DFT results

Crystal	Space group	System	Functional	Remark	Volume [Å³/atom]	expt.
BaCPd₂Se	P4mm	-	PET-MAD-S 1.6 (machine-learned potential)	-	20	-
Cu4SbAs	P4mm	-	PET-MAD-S 1.6 (machine-learned potential)	-	15	-
CdCuGe₂O₆	R3	-	LDA	doubtful	10	-
high quartz (O₂Si)	-	-	MACE-MPA-0 (machine-learned potential)	-	14	volume = 13.23 Å³/atom (diffraction)
ordered Zr₀.₅Ti₀.₅Si	Pmm2	at 15 GPa	MACE-MPA-0 (machine-learned potential)	doubtful: it relaxed to a cell whose proportions differ from the given one's by over 8%	15	-
NbSbTe₄	Cmmm	-	GGA-PBE	-	35	-
CoCuSi₄	R-3m	+4.5% biaxial strain in the (0001) plane	PET-MAD-S 1.6 (machine-learned potential)	-	14	-
Al₂O₆PbZn	P-6m2	-	SevenNet-l3i5 (machine-learned potential)	-	12	-
Al₅BN₈Y₂	P3m1	-	PET-OMat-S (machine-learned potential)	-	12	-
ordered InP₀.₄As₀.₆	R3m	-	GGA-PBE	-	28	-
zinc-blende CHf	-	-	GGA-PBE	-	16	-
HfN₃Nb₂	I4/mmm	-	r²SCAN	-	11	-
Be₃HgS₂Se₂	Pmm2	-2% biaxial strain in the (010) plane	GGA-PBEsol	-	18	-
B₆Ba₃Ge₂O₁₆	P-1	+2% biaxial strain in the (001) plane	GGA-PBEsol	-	12	unstrained B6Ba3Ge2O16 (P-1): volume = 11.74 Å³/atom (293 K, diffraction)
B19 PdTi	Pmma	+4.5% uniaxial strain along [010]	LDA	-	15	unstrained PdTi (Pm-3m): volume = 16.08 Å³/atom (diffraction)
Si₄TaTi₃	Pmmm	-0.5% biaxial strain in the (100) plane	GGA-PBE	-	15	-
InGa3O6	R3	+1.2% biaxial strain in the (0001) plane	GFN1-xTB (tight binding)	-	11	-
AlCl₃	C2/m	+0.5% uniaxial strain along [010]	PBEsol+D3	-	21	unstrained AlCl3 (C2/m): volume = 22.09 Å³/atom (diffraction)
CrN₂Zr	P4/mmm	-	GGA-PBE	-	11	-
AuBi₃Cu₂	P-3m1	-	PET-OMat-S (machine-learned potential)	-	23	-
GaGd	Cmcm	-0.5% biaxial strain in the (001) plane	GGA-PBEsol	-	24	-
IrO₄Rh	Cmmm	-	PW91	-	11	-
BaCd₂MgO₄	P4/mmm	-	MACE-MPA-0 (machine-learned potential)	-	16	-
S₃W	P4/nmm	-	PET-OMAD-S (machine-learned potential)	doubtful: it relaxed to a cell whose proportions differ from the given one's by over 8%	29	-
ordered K₁.₅Li₀.₅ZnS₂	Imm2	at 5 GPa	CHGNet 0.3.0+D3(BJ) (machine-learned potential)	-	20	-
MoGa2	P63/mmc	-	GGA-PBEsol	-	16	-
ordered Ba₀.₅Sr₀.₅TiO₃	P4/mmm	+2.4% biaxial strain in the (100) plane	PET-OMAD-S (machine-learned potential)	-	13	-
Bi₂FeO₆Ru	R3	-1.6% uniaxial strain along [0001]	CHGNet 0.3.0 (machine-learned potential)	-	13	-
In₅IrLa	P4/mmm	-0.8% biaxial strain in the (001) plane	GGA-PBEsol	-	23	-
C14 Al₂Hf	P6₃/mmc	+2% biaxial strain in the (0001) plane	r²SCAN	-	18	-
CaCuOSe	Cmcm	-	GGA-PBE	-	17	-
Li₈O₆Zr	R-3	at 9 GPa	WC	-	8	-